hafnium titanate (HfTiO$_4$) in C2/c
functional: DFT-r2SCAN
shear elastic modulus: 97 GPa
modulus of elasticity in tension: 256 GPa

CoRu2B in Pnma
functional: DFT-r2SCAN
shear elastic modulus: 100 GPa
modulus of elasticity in tension: 267 GPa

Ga1 Li2 Mg1 in F$\bar{4}$3m
functional: DFT-PBEsol
shear elastic modulus: 25 GPa
modulus of elasticity in tension: 60 GPa

F6 K4 Ru1 in R$\bar{3}$c
functional: DFT-r2SCAN
shear elastic modulus: 20 GPa
modulus of elasticity in tension: 50 GPa

β-lutetium disilicate
functional: DFT-r2SCAN
shear elastic modulus: 70 GPa
modulus of elasticity in tension: 184 GPa
observed: Young's modulus 198 GPa (beta (type C), ceramic, 300 K, nanoindentation)

Ba2 Pb1 Ra1 Te4 in Cmmm
functional: DFT-r2SCAN
shear elastic modulus: 18 GPa
modulus of elasticity in tension: 46 GPa

Ti5NbC6 in C2/m
functional: DFT-r2SCAN
shear elastic modulus: 204 GPa
modulus of elasticity in tension: 490 GPa

oxonium nitrate ((H$_3$O)NO$_3$) in R3
functional: r2SCAN+rVV10
shear elastic modulus: 10 GPa
modulus of elasticity in tension: 26 GPa

Be3SiAs2Te2 in Pmma
functional: r2SCAN+rVV10
shear elastic modulus: 51 GPa
modulus of elasticity in tension: 124 GPa

Ca2 K1 Na1 O16 Re2 W2 in P2
functional: DFT-r2SCAN
shear elastic modulus: 24 GPa
modulus of elasticity in tension: 61 GPa

Tl2Ga3Al3Te10 in R32
functional: DFT-r2SCAN
shear elastic modulus: 13 GPa
modulus of elasticity in tension: 32 GPa

Ac1 H1 O1 in R$\bar{3}$m
functional: DFT-r2SCAN
shear elastic modulus: 42 GPa
modulus of elasticity in tension: 107 GPa